Computed values

Compound & Symmetry & Case & Functional & Result & measured \\
\hline
Ba$_{2}$ZrSnO$_{6}$ & I4/m & - & PBEsol & cell parameter a 5.869 Å; c 8.301 Å & - \\
ordered Ge$_{1.5}$Si$_{1.5}$N$_{4}$ & C2 & Al$_{\mathrm{Si}}$ (site 2 of 2), 1 in every 6 substituted & PBE & net spin magnetization integrated over the cell 1 Bohr magnetons; maximum site-projected spin moment 0.067 Bohr magnetons & - \\
YInTe$_{2}$Cl$_{2}$ & Pc & - & PBE+D3(BJ) & mean atomic volume 33.3 A^3/atom & - \\
CaZnBiF & P4/nmm & (100) face, film thickness 8.4 Å & r2SCAN & surface formation energy 0.46 J/m^2 & - \\
HfTi$_{2}$N$_{3}$ & I4/mmm & neutral V$_{\mathrm{N}}$ (next to 4 Hf and 2 Ti), 30-atom cell, μ$_{i}$ = μ$_{i}$(pure element) & PBEsol & formation enthalpy 3.45 eV & - \\
VTiTaC$_{3}$ & I4mm & (110) face, film thickness 6.5 Å & PBE & electronic DOS in a window of about ±0.2 eV centered on the Fermi energy 0.337 states/eV per atom & - \\
rock salt PbS & - & (001) face, film thickness 9.0 Å & HSE06@PBE & theoretical bandgap energy 1.46 eV & bulk PbS (galena, Fm-3m): band gap 0.4 eV \\
CuSe$_{2}$O$_{5}$ & P$\bar{1}$ & - & rev-vdW-DF2 & maximum site-projected spin moment 0.499 Bohr magnetons & CuSe2O5 (monoclinic, C2/c): ordered moment 0.52 μB (single crystal, for Cu, 6 K, single-crystal neutron diffraction) \\